DFT results

At the PBE+SOC level, LiCuSn [P63/mmc] (remark: doubtful) shows a density of states within about 0.2 eV of the Fermi level of 0.249 states/eV per atom.
According to PET-OMAD-S (machine-learned potential), the niobium phosphide NbP [No. 109] has a bulk modulus of 177 GPa. When it is measured, the bulk modulus is 207 GPa (synchrotron XRD in a diamond anvil cell).
At the DFT (r2SCAN) level, the calcium silver arsenide CaAgAs [No. 194] shows a lattice constant a of 4.460 Å, a lattice constant c of 7.796 Å, a density of 5.511 g/cm³, a mean distance to the nearest neighbour of 2.793 Å, a shortest distance from As to its first shell of neighbours of 2.575 Å and a longest distance from As to its first shell of neighbours of 2.575 Å.
At the DFT (PBE) level, a sheet of ordered W0.5Mo0.5S2 (with the lattice vectors of WMoSe4) shows a mean distance to the nearest neighbour of 2.443 Å, a height between the outermost atoms of 3.052 Å and a mean distance from the S site to its 3 nearest neighbours of 2.449 Å.